crystal & space group & case & observed & method & remark & result \\
\hline
Pb$_{4}$SSe$_{2}$Te & #166 & 40% unlike-species pairs, R3m ordering & - & DFT-HSE06 & - & E$_{rel}$ (reference: R3m ordering, 20% unlike pairs) 0.035 meV per atom \\
InCrFBrCl & Pmm2 & spins ferromagnetic & - & SOGGA & - & DOS within ~0.2 eV of E$_{F}$ 0.176 states/eV per atom; spin polarization near E$_{F}$ 99.81 %; maximum local spin moment 3.649 μB \\
MnAl$_{5}$ & #189 & - & - & SevenNet-0 (machine-learned potential) & - & elastic stiffness c44 28.97 GPa; ν$_{VRH}$ 0.337; longitudinal sound velocity v$_{l}$ (polycrystalline) 5.774 km s⁻¹; aggregate shear-wave velocity V$_{S}$ 2.861 km s⁻¹; θ$_{D}$^el 388.5 K \\
NbMoGa$_{6}$ & #123 & - & - & DFT-PBEsol & - & average volume per atom 15.1 Å³/atom \\
TiCo2Sn & P4/mmm & +0.5% biaxial strain in the (001) plane & unstrained TiCo2Sn (Fm-3m): volume = 13.91 Å³/atom (diffraction) & DFT-PBEsol & - & average volume per atom 13.8 Å³/atom \\
Ir$_{2}$Ni & #164 & (11$\bar{2}$0) biaxial strain, ε$_{∥}$ = +1.5%, ε$_{⊥}$ = 0 & - & MACE-MPA-0 (machine-learned potential) & - & ΔE vs. the undeformed cell 12.86 meV per atom; mean in-plane stress σ$_{∥}$ (positive = tensile) 9.711 GPa \\
C$_{12}$H$_{4}$F$_{4}$I$_{2}$O$_{2}$ & #2 & - & - & DFT (LDA) & - & theoretical direct band gap 0.989 eV \\
WTa$_{5}$Al$_{2}$ & #115 & - & - & PET-OMat-S (machine-learned potential) & - & heat of formation -0.14 eV per atom \\
RbCrSnSe$_{4}$ & #1 & 56% unlike-species pairs, P1 ordering & - & MACE-MPA-0 (machine-learned potential) & - & average volume per atom 30.3 Å³/atom \\
Mg$_{3}$ZnSn$_{2}$Si$_{2}$O$_{12}$ & #1 & - & - & LAK & doubtful: the cell isn't fully relaxed & average volume per atom 11.3 Å³/atom \\
SiBiTe$_{3}$ & #148 & - & - & rev-vdW-DF2 & - & heat of formation -0.16 eV per atom \\
PdNi$_{3}$B$_{2}$ & #42 & ε = +2% along [100], all other strain components zero & - & DFT-r2SCAN & - & DOS within ~0.2 eV of E$_{F}$ 0.541 states/eV per atom; ΔE vs. the undeformed cell 3.867 meV per atom; uniaxial stress (tension positive) 6.609 GPa \\
Be$_{8}$HfTa$_{3}$ & #69 & - & - & LAK & - & average volume per atom 12.0 Å³/atom \\
SrAg$_{3}$Al$_{2}$ & #191 & under uniaxial strain of -1.5% in the [0001] direction & - & DFT-HSE06 & - & theoretical energy band gap 0.00 eV \\
CrBiO$_{3}$ & #221 & - & CrBiO3 (C2/c): saturation moment per atom = 0.01 μB (in a saturating field, approximate weak net moment of antiferromagnet, below 120 K) & DFT (LDA) & - & net spin moment 0.00 Bohr magnetons per atom \\
carbon diselenide & #64 & - & - & r2SCAN+rVV10 & - & d$_{max}$ from C to its first coordination shell 1.694 Å \\
C2H12Ga2N2 & P21/c & - & - & r2SCAN+D3(BJ) & doubtful & harmonic average of the effective mass of holes over crystal directions 2.340 m0 \\
Sc$_{4}$PtCu$_{2}$Ga & #166 & - & - & r2SCAN+rVV10 & - & heat of formation -0.69 eV per atom \\
Al$_{2}$TaNbO$_{8}$ & #8 & (100) in-plane biaxial strain of -3% & - & DFT-r2SCAN & - & average volume per atom 11.4 Å³/atom \\
W$_{2}$Si$_{3}$C$_{5}$ & #44 & under uniaxial strain of +3% in the [010] direction & - & DFT-HSE06 & - & theoretical energy band gap 0.00 eV \\
ScO2 & C2/m & -2.4% biaxial strain in the (001) plane & - & HSE12 & - & theoretical energy band gap 5.68 eV \\
Ga$_{4}$NPAs$_{2}$ & #115 & - & - & DFT-PBEsol & - & 589 nm reflectivity 33.43 %; n(589 nm) 3.496; extinction coefficient κ (λ = 589 nm) 0.891; n(193 nm) 1.492; extinction coefficient κ (λ = 193 nm) 2.659 \\
Bi$_{2}$STe$_{2}$ & #8 & - & - & r2SCAN+D3(BJ) & - & heat of formation -0.25 eV per atom \\
Cd2Hg2ZnTe5 & I-4m2 & - & - & MACE-MPA-0 (machine-learned potential) & - & lowest zone-centre optic mode frequency (negative when imaginary) 24.17 cm-1 \\